First-principles data

Task: estimate the HSE result for HfCl2 in R3m.
Answer: theoretical direct gap E_g^dir 2.33 eV

Task: estimate the r²SCAN+rVV10 result for AgScTe2 in P-3m1.
Answer: net magnetization 0.00 μB/atom

Task: estimate the r²SCAN+rVV10 result for In2Te3 in C2/m.
Answer: E_exf 13.5 meV/Å²

Q: What does r²SCAN0 give for TlSrScF6 in F-43m?
A: The theoretical E_gap is 7.95 eV.

Q: What does r²SCAN with independent particles and HSE06's gap, at 589 nm give for ordered Rb0.5K0.5PO3 in C2 (gap: HSE06, wavelength: 589, thickness: 500)?
A: The n at 589 nm (for ħω < direct E_g) is 1.52 and the Δn at 589 nm (for hν < direct E_g) is 0.022.

Q: What does r²SCAN+U give for Mn4O7 in P-1?
A: The cell volume per atom is 10.0 A^3/atom.

Q: What does HSE give for KPtSb in P213?
A: The theoretical E_gap is 0.00 eV.

Q: What does GGA-PBE give for K3TaTe4 in Cmc21?
A: The cell volume per atom is 41.0 A^3/atom.

Task: estimate the r²SCAN result for CaSn3 in Pm-3m.
Answer: compression modulus 50 GPa

Task: estimate the PBEsol+DMFT at 600 K with a fixed double counting result for MnGe in P63/mmc (double counting: fixed, kelvin: 600).
Answer: magnetic-ion share of the DMFT DOS at the gap edge where that share is smaller (0 if gapless or if a wide band sets the gap) 0.0 %

Q: What does r²SCAN+rVV10 give for LaAuN in C2/m?
A: The cell volume per atom is 20.3 A^3/atom.

Q: What does HSE give for Ba9Dy4Ga2O18 in Fmmm (remark: 4f moments left out)?
A: The net magnetization is 0.00 μB/atom.

Q: What does r²SCAN+rVV10 give for Ti2TaO6Br in Cmcm?
A: The net magnetization is 0.00 μB/atom.

Task: estimate the r²SCAN+U result for SrLu2O4 in Cmcm.
Answer: theoretical density 8.45 g cm⁻³ and E_hull (compound itself excluded from the hull) 33 meV per atom

Q: What does r²SCAN+U give for BeFe2O4 in Pnma?
A: The net magnetization is 0.00 μB/atom.

Q: What does r²SCAN give for D03 Fe3Ge?
A: The maximum local magnetic moment is 2.71 μB, the volume magnetization μ_0M is 1.76 T, the magnitude of the spin polarization at the Fermi level is 47 % and the lowest energy among non-FM spin configurations, referenced to FM is 96 meV per magnetic atom.
Experiment gives Fe3Ge (Fm-3m) a saturation moment per atom of 1.323 μB (saturation magnetisation). Experiment gives Fe3Ge (Pm-3m) an ordered moment of 2.2 μB (for Fe, by magnetisation measurements).